Computed values

Within GFN1-xTB (tight binding), PtS (P42/mmc) (remark: doubtful: it relaxed to a cell whose proportions differ from the given one's by over 8%) is found to have a volume of 18.6 Å³/atom. As measured, PtS (P42/mmc) has a volume of 18.36 Å³/atom (diffraction). LiBGeSe4 (I-4) was studied in DFT (LDA), where its volume equals 21.9 Å³/atom. Within DFT (LDA), chalcopyrite zinc tin phosphide is found to have a volume of 22.0 Å³/atom. Within DFT-PBE, ilmenite magnesium metastannate is found to have a volume of 11.7 Å³/atom.